## HfPtNiGa in P-6m2, #187
r²SCAN results
formation enthalpy: -0.84 eV/atom

## MgYNi<sub>2</sub>Ga<sub>2</sub> in P-3m1, #164
HSE results
formation enthalpy: -0.52 eV/atom

## ZrO2 in P42/nmc
GGA-PBEsol results
remark: doubtful: two programs disagree under PBEsol
formation enthalpy: -3.54 eV/atom
experiment: ZrO2 (P21/c): formation enthalpy -1101 kJ/mol, or -3.802 eV per atom (at 298.15 K)

## HfScCoNi in Amm2
r²SCAN results
formation enthalpy: -0.32 eV/atom

## LiMgSeI in R3m, #160
PET-OMat-S (machine-learned potential) results
formation enthalpy: -1.25 eV/atom

## NiAlCu<sub>2</sub> in I-4m2, #119
GGA-PBEsol results
formation enthalpy: -0.29 eV/atom

## Ta<sub>3</sub>Ti<sub>3</sub>N<sub>4</sub> in P4mm, #99
r2SCAN+SOC results
formation enthalpy: -1.22 eV/atom

## In<sub>3</sub>GaP<sub>2</sub>Sb<sub>2</sub> in C2, #5
DFT-LDA results
formation enthalpy: -0.17 eV/atom

## Zr8AsP3 in I4mm
DFT-LDA results
remark: doubtful: it includes the strain energy of another functional's geometry
formation enthalpy: -1.06 eV/atom

## WTi<sub>2</sub>TaC<sub>4</sub> in R3m, #160
GGA-PBEsol results
formation enthalpy: -0.64 eV/atom

## HfSH2 in Pmn21
HSE results
formation enthalpy: -0.96 eV/atom

## Zr3TiN4O2 in Amm2
r2SCAN+D3(BJ)-ATM results
formation enthalpy: -2.30 eV/atom

## Ga<sub>7</sub>Sb<sub>5</sub>As<sub>2</sub> in R3m, #160
GAM results
formation enthalpy: -0.19 eV/atom

## Ag<sub>6</sub>Zn in C2/m, #12
rev-vdW-DF2 results
remark: doubtful: it includes the strain energy of another functional's geometry
formation enthalpy: -0.02 eV/atom

## MgCd<sub>2</sub>Pd<sub>3</sub>Zn<sub>2</sub> in Immm, #71
GGA-PBEsol results
formation enthalpy: -0.43 eV/atom

## Ba<sub>2</sub>SnBiO<sub>6</sub> in Fm-3m, #225
r²SCAN results
formation enthalpy: -2.24 eV/atom

## Sr<sub>2</sub>CuAg<sub>3</sub>Te<sub>4</sub> in C222, #21
PET-OMat-S (machine-learned potential) results
formation enthalpy: -0.65 eV/atom

## Ag2SiSe3 in Cmc21
vdW-DF3-opt2 results
formation enthalpy: -0.20 eV/atom

## ZrMo<sub>3</sub>CN<sub>3</sub> in P3m1, #156
OFR2 results
remark: doubtful: it includes the strain energy of another functional's geometry
formation enthalpy: -0.74 eV/atom

## VRuRhPt in Pmmm
r2SCAN-L results
formation enthalpy: -0.35 eV/atom

## La<sub>3</sub>Au<sub>3</sub>SbP<sub>2</sub>H<sub>3</sub> in R3, #146
rMS-RPBEl results
formation enthalpy: -0.79 eV/atom

## HfZrMoN<sub>3</sub> in P6<sub>3</sub>mc, #186
LAK results
remark: doubtful: it includes the strain energy of another functional's geometry
formation enthalpy: -1.17 eV/atom

## Mg<sub>4</sub>ZnS<sub>2</sub>Se<sub>3</sub> in Imm2, #44
MACE-MPA-0 (machine-learned potential) results
formation enthalpy: -1.19 eV/atom

## ordered Sc<sub>0.5</sub>In<sub>0.5</sub>N in Amm2, #38
GGA-PBEsol results
formation enthalpy: -0.89 eV/atom